Calculated properties

Formula, Symmetry, Functional, Result, expt.
B11 ZrAg, -, OFR2, formation energy per atom -0.2 eV/atom, -
Sr, Fm-3m, DFT (PBE), C33 14.2 GPa; C44 12.6 GPa; C66 12.6 GPa, C44 9.9 GPa (from measured phonon spectra)
rock-salt YN, -, DFT (r2SCAN), formation energy per atom -2.0 eV/atom, "formation enthalpy -71 kcal/mol, or -1.54 eV/atom (298 K)"
D019 LaAl3, -, "BEEF-vdW, with its ensemble's spread", formation energy per atom -0.4 eV/atom, "formation enthalpy -176 kJ/mol (powder, direct calorimetry)"
H1 K1 O1, "P21/c, #14", MS2, lattice parameter a 5.694 angstrom; unit-cell edge length b 3.947 angstrom; cell length c 7.875 angstrom; interaxial angle β 110.67 degrees, "a = 5.947 Å (77 K, neutron powder diffraction, on the paper's own axes)"
Ni3V2O8, Cmce, vdW-DF-cx, bulk modulus 143 GPa, "bulk modulus 139 GPa (orthorhombic, kagome staircase, 298 K, third-order Birch-Murnaghan fit, hydrostatic data to 7.6 GPa, high-pressure powder XRD)"
perovskite NdScO3, -, BEEF-vdW, lattice parameter a 5.847 angstrom; unit-cell edge length b 8.099 angstrom; cell length c 5.623 angstrom, "a = 5.776, b = 8.003, c = 5.576 Å (orthorhombic perovskite, Pnma setting, powder X-ray diffraction, on the paper's own axes)"
rutile FeF2, "P42/mnm, #136", BLYP, computed minimum direct energy gap 0.39 eV, -